DFT results

We ran r2SCAN+D3(BJ)-ATM on C24H20Si [P-421c] (-0.5% biaxial strain in the (110) plane) and found that its mean atomic volume is 9.6 A^3/atom. Measurements on unstrained C24H20Si (P-421c) find a volume of 10.29 Å³/atom (293 K, diffraction).
When CdAl2O4 [P2_1/m, monoclinic] is calculated with r2SCAN, the mean atomic volume is 10.2 A^3/atom.
We ran HSE06 on Mg3P2 [C2/m, monoclinic] (biaxially strained by -1.6% in the (001) plane) and found that its mean atomic volume is 19.4 A^3/atom. Measurements on unstrained Mg3P2 (Pn-3m) find a volume of 20.75 Å³/atom (diffraction).
We ran EAM (force field) on PdAl8 [I4/mmm, tetragonal] and found that its mean atomic volume is 16.4 A^3/atom.
We ran EAM (force field) on TaNiCo2 [P4/mmm] and found that its mean atomic volume is 12.2 A^3/atom.
We ran HSE06 on CsKPdSe2 [Imm2] and found that its mean atomic volume is 30.5 A^3/atom.
When Ca5Pt4 [C2/m, monoclinic] (biaxially strained by +2.25% in the (001) plane) is calculated with SevenNet-0 (machine-learned potential), the mean atomic volume is 24.7 A^3/atom.
When MnFeNi6 [P4/mmm, tetragonal] is calculated with PBEsol, the mean atomic volume is 10.7 A^3/atom.